Computed values

With r2SCAN+rVV10, we obtain for IrPd$_{3}$GeSi$_{3}$ (R3) a formation energy from the elements of -0.35 eV/atom.
Calculations on ReMoV$_{2}$ (F-43m) with mBEEF yield a calculated energy band gap of 0.00 eV.
With HSE06, we obtain for Ir2Ni2GeSi (P4mm) a lowest optical-branch frequency at the BZ center (negative for an imaginary mode) of 69.10 cm^-1.
With r²SCAN, we obtain for InTa$_{3}$ (P4/mmm) an atomic volume of 18.7 Å3/atom.
Calculations on Ni$_{10}$FeMn (C2/m) with HSEsol yield an atomic volume of 10.8 Å3/atom.
With PET-OMAD-S (machine-learned potential), we obtain for Ti$_{3}$GeO$_{8}$ (P-4m2) an atomic volume of 23.3 Å3/atom.
With PBEsol, we obtain for GaAgTi (Amm2) a calculated energy band gap of 0.00 eV.
Calculations on ZnSe (R3m) with HSE06 yield a calculated energy band gap of 2.46 eV. When ZnSe (zincblende, F-43m) is measured, the band gap is 2.82 eV (direct).
With DD-PBE0, we obtain for SnGeSeTe (P2$_{1}$/m) (remark: doubtful: the step to a band edge, which was taken from another method's bands, may not hold here) a calculated energy band gap of 0.59 eV.
Calculations on GaAl$_{3}$Mo$_{4}$Zr$_{4}$ (Amm2) with mBEEF yield an atomic volume of 17.8 Å3/atom.
With r²SCAN, we obtain for CaCu2GaSi (I4mm) an atomic volume of 16.8 Å3/atom.
Calculations on Pd$_{2}$PtTi (P4/mmm) with PBEsol yield an electronic density of states near the Fermi level (within about 0.2 eV) of 0.388 states/eV per atom, an average v$_{F}$ of 2.446 10⁵ m/s, an arithmetic mean of the Voigt and Reuss shear moduli of 113.7 GPa, a VRH Young's modulus of 292.4 GPa, a C$_{11}$ of 338.6 GPa and a C$_{12}$ of 180.1 GPa.
Calculations on double perovskite ScAgCs$_{2}$Br$_{6}$ with AM05 yield a calculated direct band gap of 2.981 eV.
With r2SCAN+rVV10, we obtain for L12 PbPt$_{3}$ a calculated energy band gap of 0.00 eV.
With PET-MAD-S 1.6 (machine-learned potential), we obtain for InNaSiF$_{6}$ (P312) an atomic volume of 16.2 Å3/atom.
Calculations on NbRhO$_{4}$ (Cmmm) with PBEsol yield an electronic density of states near the Fermi level (within about 0.2 eV) of 0.280 states/eV per atom, a directionally averaged bare plasma frequency of 2.582 eV and a directionally averaged resistivity–mean free path product of 25.46 10⁻¹⁶ Ω m².
With r²SCAN, we obtain for OsSc$_{2}$Ca$_{3}$ (P4/mmm) a mass per unit volume of 3.875 g/cc, a mean nearest-neighbour distance of 3.075 Å, an a-axis lattice constant of 3.352 Å, a unit cell dimension c of 15.27 Å and a mean bond length between the Ca site and its 12 nearest neighbours of 3.730 Å.
Calculations on SrCsP (P4/nmm) with PBEsol yield a C$_{13}$ of 14.22 GPa, a C$_{33}$ of 36.70 GPa, a C$_{44}$ of 4.26 GPa, a Poisson's ratio (Hill) of 0.311, an aggregate compressional wave velocity V$_{P}$ of 2.950 km/s and a polycrystalline shear wave velocity of 1.544 km/s.
Calculations on CoSiN$_{2}$ (P6$_{3}$/mmc) with r²SCAN yield a lowest optical-branch frequency at the BZ center (negative for an imaginary mode) of 103.2 cm^-1.
Calculations on AlGa$_{5}$P$_{2}$As$_{4}$ (R3) (+2.4% uniaxial strain along [1-100]) with PBEsol yield a calculated energy band gap of 0.62 eV.
With PBEsol, we obtain for ZnCuPtBa (R3m) a lowest optical-branch frequency at the BZ center (negative for an imaginary mode) of 49.03 cm^-1, a ρ$_{ab}$ (phonon-limited, 300 K) of 17.82 uOhm cm, a phonon-induced electrical resistivity in the c direction at 300 K of 67.84 uOhm cm, a λ$_{ep}$ of 0.355 and an electron mean free path λ (300 K) of 8.534 nm.
Calculations on theta-CuAl$_{2}$ with HISS yield an atomic volume of 14.6 Å3/atom. Experiment gives it a volume of 14.96 Å³/atom (diffraction).
With optB88-vdW, we obtain for Ga$_{2}$NP (R3m) an electronic density of states near the Fermi level (within about 0.2 eV) of 0.081 states/eV per atom.
Calculations on ZnCaC$_{2}$N$_{4}$ (R-3m) (2 + 2 superlattice) with r²SCAN yield a mass per unit volume of 3.087 g/cc, a mean nearest-neighbour distance of 1.502 Å, an a-axis lattice constant of 3.451 Å, a unit cell dimension c of 58.06 Å, a mean separation ⟨d⟩ between calcium and its 6 closest neighbors of 2.395 Å and a mean separation ⟨d⟩ between zinc and its 6 closest neighbors of 2.252 Å.